| Formula | Space group | System | experiment | Method | Remark | Result |
|---|---|---|---|---|---|---|
| CdMg2O3 | Cc | neutral vacant oxygen site (Va_O) (site 1 of 3), 36-atom cell | - | DD-r²SCANH | - | calculated maximum gap around the Fermi energy 3.567 eV; calculated energy gap between occupied and unoccupied states 3.567 eV |
| AlGa5P2As4 | P3m1 | germanium-for-phosphorus substitution (Ge_P) (site 2 of 2), 1 in 8 | - | r²SCAN+D3(BJ) | doubtful: the moment doesn't fit the electron count, so bands are partly filled on this k-mesh | calculated maximum gap around the Fermi energy 1.097 eV; calculated energy gap between occupied and unoccupied states 0.000 eV |
| NaICl2 | R-3m | tellurium-for-iodine substitution (Te_I), 1 in 7 | - | HSE | doubtful | calculated maximum gap around the Fermi energy 1.031 eV |
| MgO8Cl2 | P21/c | sulfur-for-oxygen substitution (S_O) (site 4 of 4), 1 in 32 | - | WC | - | calculated maximum gap around the Fermi energy 3.562 eV; calculated energy gap between occupied and unoccupied states 3.562 eV |
| PtCoSr3O6 | R-3c | iron-for-cobalt substitution (Fe_Co), 1 in 4 | - | r²SCAN | doubtful: the run may have ended in a false, metastable or unconverged electronic or spin state | calculated maximum gap around the Fermi energy 0.883 eV; calculated energy gap between occupied and unoccupied states 0.000 eV |
| high-pressure hexagonal dilithium carbonate | - | neutral vacant carbon site (Va_C), 36-atom cell | undoped Li2CO3 (C2/c): optical gap = 7.5 eV (roughly, between 7.1 and 7.6 eV by the onset's assumed shape, at 295 K, by reflection electron energy loss spectroscopy) | LDA | - | calculated maximum gap around the Fermi energy 2.812 eV; calculated energy gap between occupied and unoccupied states 2.812 eV |
| Bi2MnS4 | P-1 | iron-for-manganese substitution (Fe_Mn) (site 2 of 2), 1 in 4 | - | HSE | not the ground state | calculated maximum gap around the Fermi energy 1.997 eV; calculated energy gap between occupied and unoccupied states 1.997 eV; total spin magnetic moment of the cell 19 μB; largest local spin magnetic moment μ_spin 4.572 μB |
| tetragonal scheelite BiVO4 | I41/a | Zr substituting for Bi, 1 in 4 | - | Hartree-Fock | doubtful | calculated maximum gap around the Fermi energy 10.55 eV |
| Sn3ZrS4Se4 | C2/m | arsenic-for-sulfur substitution (As_S) (next to 3 Sn), 25% As | - | r²SCAN | - | calculated maximum gap around the Fermi energy 0.331 eV; calculated energy gap between occupied and unoccupied states 0.000 eV |
| HgWO4 | C2/c | Zn substituting for Hg, 1 in 4 | - | HSE | - | calculated maximum gap around the Fermi energy 3.832 eV; calculated energy gap between occupied and unoccupied states 3.832 eV |
| Cd5MgS6 | R3 | neutral fluorine in an interstitial position (F_i), 24-atom cell | - | r²SCAN+D3(BJ) | - | calculated maximum gap around the Fermi energy 2.097 eV; calculated energy gap between occupied and unoccupied states 0.000 eV |
| Cs3GeF7 | P4/mbm | gallium-for-germanium substitution (Ga_Ge), 1 in 4 | - | HSE | - | calculated maximum gap around the Fermi energy 7.232 eV; calculated energy gap between occupied and unoccupied states 0.000 eV; total spin magnetic moment of the cell 1 μB; largest local spin magnetic moment μ_spin 0.239 μB |
| magnesium aluminium oxide | Cmcm | cadmium-for-magnesium substitution (Cd_Mg), 1 in 6 | - | PBE0 | - | calculated maximum gap around the Fermi energy 7.065 eV; calculated energy gap between occupied and unoccupied states 7.065 eV |
| Al2AsSb | Pmm2 | Sn substituting for Sb (site 1 of 2), 1 in 12 | - | HSE | - | calculated maximum gap around the Fermi energy 0.776 eV; calculated energy gap between occupied and unoccupied states 0.000 eV |
| Sc2CdSnO6 | R3 | Ti substituting for Sc (site 2 of 2), 1 in 8 | - | B3LYP | - | calculated maximum gap around the Fermi energy 3.051 eV; total spin magnetic moment of the cell 0.998 μB; largest local spin magnetic moment μ_spin 0.877 μB |
| ordered Mg0.125Zn0.875O | Cm | neutral vacant zinc site (Va_Zn) (site 6 of 7), 32-atom cell | - | PBEsol+D3 | - | calculated maximum gap around the Fermi energy 1.175 eV; calculated energy gap between occupied and unoccupied states 0.000 eV |